Calculated properties

the Mg-Hf-Zr-In compound Mg6Hf2ZrIn3 in C2/m (under 4 GPa pressure) was studied in GGA-PBEsol (remark: without LO-TO splitting), where its highest-frequency Γ mode without LO–TO splitting equals 312 cm⁻¹.

Within GGA-PBEsol, the Ti-Ru-Pd-Pt compound TiRuPdPt in Pmmm (remark: without LO-TO splitting) is found to have a highest-frequency Γ mode without LO–TO splitting of 227 cm⁻¹.

the niobium tungsten ruthenium carbide Nb2W2RuC5 in P3m1 was studied in PET-OMat-S (machine-learned potential) (remark: without LO-TO splitting), where its highest-frequency Γ mode without LO–TO splitting equals 715 cm⁻¹.

Within AM05, the K-Sr-Mg-Bi compound K2SrMgBi2 in P-4m2 (remark: without LO-TO splitting) is found to have a highest-frequency Γ mode without LO–TO splitting of 178 cm⁻¹.

In3AlP2As2 in Amm2 was studied in PET-MAD-S 1.6 (machine-learned potential) (remark: without LO-TO splitting), where its highest-frequency Γ mode without LO–TO splitting equals 356 cm⁻¹.

Y3AuNiCuAl3 in P-6 was studied in GGA-PBEsol (remark: without LO-TO splitting), where its highest-frequency Γ mode without LO–TO splitting equals 295 cm⁻¹.

alpha-nitrogen dioxide was studied in r2SCAN+D3(BJ) (remark: without LO-TO splitting), where its highest-frequency Γ mode without LO–TO splitting equals 1799 cm⁻¹. When it is measured, the highest zone-centre phonon is 1724 cm⁻¹ (Raman).

Within GGA-PBEsol, BaSi4O9 in C2 (on the lattice of PbSi4O9) (remark: without LO-TO splitting) is found to have a highest-frequency Γ mode without LO–TO splitting of 1028 cm⁻¹.

the zinc hafnium oxide Zn2HfO4 in Imma was studied in PET-MAD-S 1.6 (machine-learned potential) (remark: without LO-TO splitting), where its highest-frequency Γ mode without LO–TO splitting equals 682 cm⁻¹.

Within LDA, SrTe in P63/mmc (at 3 GPa) (remark: without LO-TO splitting) is found to have a highest-frequency Γ mode without LO–TO splitting of 180 cm⁻¹.

Within GGA-PBEsol, AgGaGeSe4 in I-4 (remark: without LO-TO splitting) is found to have a highest-frequency Γ mode without LO–TO splitting of 273 cm⁻¹.

Within GGA-PBEsol, MAX-phase Zr2InN (-0.75% isotropic strain within the (0001) plane) (remark: without LO-TO splitting) is found to have a highest-frequency Γ mode without LO–TO splitting of 536 cm⁻¹.